Calculated properties

Crystal	Symmetry	Case	expt.	Functional	Result
PbSnS2	Amm2	-	PbSnS2 (teallite, GeS type, Pnma): density = 6.501 g/cm³ (298 K, X-ray diffraction)	DFT-r2SCAN	lattice constant a 4.168 angstrom; length of lattice vector b 4.131 angstrom; c-axis length 11.85 angstrom; mass density 6.347 g/cm³; mean nearest-neighbor separation 2.632 angstrom; min. internuclear distance 2.530 angstrom
orthorhombic TiNiSi	Pnma	-	a = 6.139 Å (powder, Guinier X-ray diffraction, on the paper's own axes)	DFT-PBEsol	lattice constant a 6.093 angstrom; length of lattice vector b 3.625 angstrom; c-axis length 6.951 angstrom
Ge1 Pd1 Pt1 Si1	Pmn2_1	Ga dopant on a Ge site (GaGe), dopant: Ga, 25%	-	DFT-r2SCAN	lattice constant a 3.559 angstrom; length of lattice vector b 5.713 angstrom; c-axis length 6.116 angstrom; ⟨d⟩ from the doped site to its 8 NNs 2.673 angstrom; relative change in volume per atom -0.619 %
O8 Ti3 Zr1	C222	-	-	DFT-PBE	lattice constant a 5.444 angstrom; length of lattice vector b 10.02 angstrom; c-axis length 5.451 angstrom